Computed values

We ran DFT-r2SCAN on 87R-silicon carbide (space group No. 160) (+1.6% biaxial strain parallel to (0001)) and found that its cell volume per atom is 11 Å3/atom. Measurements on unstrained SiC (R3m) find a volume of 10.34 Å³/atom (diffraction). We ran LAK on Ba3V2O8 (space group R-3m) and found that its cell volume per atom is 16 Å3/atom. Measurements on it find a volume of 15.79 Å³/atom (diffraction). We ran rigid-ion Morse (force field) on SrCaSn4O10 (space group No. 1) and found that its cell volume per atom is 13 Å3/atom. We ran DFT (LDA) on Tl5Sn3 (space group No. 123) and found that its cell volume per atom is 27 Å3/atom. We ran DFT-PBEsol on TaRuNi4 (space group No. 216) and found that its cell volume per atom is 12 Å3/atom. We ran DFT-r2SCAN on MgZn2O3 (space group No. 156) (+1.2% strain applied along the [11-20] axis) and found that its cell volume per atom is 12 Å3/atom. When SrAuAs (space group P-6m2) is calculated with DFT-PBEsol, the cell volume per atom is 24 Å3/atom. We ran SevenNet-l3i5 (machine-learned potential) on LiNaBi2Te4 (space group Imma) (Imma order with 46% unlike pairs) and found that its cell volume per atom is 32 Å3/atom. When NiIn2O4 spinel (spin-paired calculation) is calculated with DFT-r2SCAN, the cell volume per atom is 13 Å3/atom. We ran PET-OMAD-S (machine-learned potential) on PtCoO2 (space group R-3m) and found that its cell volume per atom is 10 Å3/atom. We ran Stillinger-Weber (force field) on Cd2Hg2SSe3 (space group R3m) and found that its cell volume per atom is 27 Å3/atom. We ran DFT-HSE06 on VNi7 (space group No. 187) and found that its cell volume per atom is 11 Å3/atom. We ran TM on Y4Ge3 (space group No. 220) (at 1.5 GPa) and found that its cell volume per atom is 24 Å3/atom. When LaInH6 (space group No. 166) is calculated with DFT-PBEsol, the cell volume per atom is 10 Å3/atom. When Y2Zn17 (space group No. 166) (+1.2% biaxial strain parallel to (0001)) is calculated with BEEF-vdW, the cell volume per atom is 17 Å3/atom. Experimentally, unstrained Y2Zn17 (R-3m) has a volume of 16.07 Å³/atom (diffraction). When CsCa2BiO5 (space group No. 71) is calculated with DFT-HSE06, the cell volume per atom is 16 Å3/atom. We ran PET-OMat-S (machine-learned potential) on B7N3P3As (space group No. 44) (at 8 GPa) and found that its cell volume per atom is 9 Å3/atom. We ran rVV10 on CH8N4O4S (space group No. 2) (remark: doubtful: the cell isn't fully relaxed) and found that its cell volume per atom is 9 Å3/atom. We ran DFT-PBEsol on MoRh8 (space group No. 139) and found that its cell volume per atom is 14 Å3/atom. We ran DFT-PBEsol on MgCuZn2O4 (space group No. 121) and found that its cell volume per atom is 12 Å3/atom. When MoRu3 (space group No. 25) (+2% strain applied along the [010] axis) is calculated with DFT-PBEsol, the cell volume per atom is 14 Å3/atom. We ran DFT-HSE06 on Mg4Ta2Ni3Pd3 (space group No. 123) and found that its cell volume per atom is 15 Å3/atom. We ran DFT-r2SCAN on SrGe2Te3 (space group P-3m1) and found that its cell volume per atom is 30 Å3/atom. When MoN (molybdenum mononitride) (space group No. 194) is calculated with DFT-PBEsol, the cell volume per atom is 10 Å3/atom. Experiment gives MoN (P63mc) a volume of 10.01 Å³/atom (diffraction). We ran SevenNet-l3i5 (machine-learned potential) on ZrRhGa (space group No. 189) and found that its cell volume per atom is 17 Å3/atom. When In4Al3As4P3 (space group R3m) (at 3 GPa) is calculated with MACE-MPA-0 (machine-learned potential), the cell volume per atom is 25 Å3/atom. We ran rVV10 on C4H5N3Te (space group No. 2) and found that its cell volume per atom is 11 Å3/atom. When CdInSbS (space group No. 160) is calculated with MACE-MPA-0 (machine-learned potential), the cell volume per atom is 31 Å3/atom. We ran DFT-PBEsol on NiPtPd4Au2 (space group No. 139) and found that its cell volume per atom is 15 Å3/atom. When Ti3Pt4Bi4 (space group No. 121) (-1% biaxial strain parallel to (100)) is calculated with DFT-r2SCAN, the cell volume per atom is 23 Å3/atom. When Y4In2O (space group No. 11) is calculated with MACE-MPA-0 (machine-learned potential), the cell volume per atom is 26 Å3/atom. When ZnN (space group No. 216) is calculated with vdW-DF3-opt2, the cell volume per atom is 12 Å3/atom.